Sn2CdSeTe2 (P3m1) by AM05 -> volume per atom 28 A^3/atom
ordered Si0.1Ge0.9 (Imm2, No. 44) by PET-OMat-S (machine-learned potential) -> volume per atom 24 A^3/atom
silicon(IV) selenide (SiSe2) (Ibam, No. 72) by PBE+D3(BJ) -> volume per atom 27 A^3/atom [measured: volume 28.25 Å³/atom (diffraction)]
PtHfS4 (P2/m, No. 10), -1% biaxial strain parallel to (100) by vdW-DF-C09 -> volume per atom 19 A^3/atom